Simulation summary

- NiPtFe [P3m1, trigonal], -2% equibiaxial strain in (0001): DFT (PBEsol) density of states within about 0.2 eV of the Fermi level 0.793 states/eV per atom, mean Fermi velocity 4.286 10⁵ m/s, spin polarisation near the Fermi level -56.02 %, largest spin moment on one atom 2.759 μB, energy relative to the unstrained cell 17.67 meV/atom, mean in-plane stress, positive in tension -11.23 GPa
- NiMnFe2B4 [Pm, monoclinic]: DFT (PBEsol) volume 7.8 Å³ per atom
- pyrochlore-type scandium disilicate, pressure: 6 GPa: CHGNet 0.3.0 (machine-learned potential) volume 9.1 Å³ per atom [expt.: Sc2Si2O7 (C2/m) at ambient pressure: volume = 11.47 Å³/atom (diffraction)]
- PbSi3CGe3 [Pmm2, orthorhombic], -1% equibiaxial strain in (100): DFT (PBEsol) longest distance from C to its first shell of neighbours 2.033 Å, strain normal to the (100) plane 0.796 %